Calculated properties

## AlCoIrMn [P4/nmm]
HSE06 results
total magnetic moment per atom: 1.30 μB per atom

## PuNaKCl6 [Cm], +3% biaxial (001) strain at constant perpendicular cell length
r2SCAN results
total magnetic moment per atom: 0.44 μB per atom

## Ba2CoCuN [P4/mmm], on the lattice of Ba2CoAuN
PBEsol results
remark: doubtful
total magnetic moment per atom: 0.00 μB per atom

## GaNi9Sc2 [P4/mmm], +2.4% biaxial (001) strain at constant perpendicular cell length
r2SCAN results
total magnetic moment per atom: 0.19 μB per atom

## VSe2 [P63mc], at the lattice parameters of TaSe2
LDA results
total magnetic moment per atom: 0.25 μB per atom

## NiCdRbCsF6 [F-43m], ferromagnetic configuration
HSE06 results
total magnetic moment per atom: 0.20 μB per atom

## MnSiN2 [P63/mmc], at the lattice parameters of MnCN2
PBEsol results
total magnetic moment per atom: 0.74 μB per atom

## Ni2In-type NiMnSi, pressurized to 3 GPa
LDA results
total magnetic moment per atom: 0.59 μB per atom
experimental value: NiMnSi (phase not stated) at ambient pressure: saturation moment per atom 0.837 μB (4.2 K, at 21.6 kOe)

## V2W2S5Te3 [P3m1], at the lattice parameters of W2Mo2S5Te3
HLE17 results
total magnetic moment per atom: 0.24 μB per atom

## VSe [P63/mmc], +2% biaxial strain parallel to (0001)
TASK results
remark: not the ground state
total magnetic moment per atom: 1.50 μB per atom

## Pt2VS6 [R-3], AFM, alternating (0001) planes
mBEEF results
total magnetic moment per atom: 0.00 μB per atom

## CrTlO2Cl2 [Pmm2], AFM, alternating (001) planes
HSE06 results
total magnetic moment per atom: 0.00 μB per atom

## CrSBr [Pmmn], on the lattice of CrSCl
rev-vdW-DF2 results
total magnetic moment per atom: 1.00 μB per atom
experimental value: unstrained CrSBr (orthorhombic layered van der Waals, Pmmn): saturation moment per atom 0.9167 μB (single crystal, in a saturating field, magnetization)

## RuCsO3 [P21/c]
r2SCAN0 results
remark: not the ground state; doubtful
total magnetic moment per atom: 0.20 μB per atom

## Ta5VCo10 [Immm]
r2SCAN results
remark: doubtful: it relaxed to a cell whose proportions differ from the given one's by over 8%
total magnetic moment per atom: 0.57 μB per atom

## Au5Mo [P-62m], -1% biaxial strain parallel to (0001)
PBEsol results
total magnetic moment per atom: 0.14 μB per atom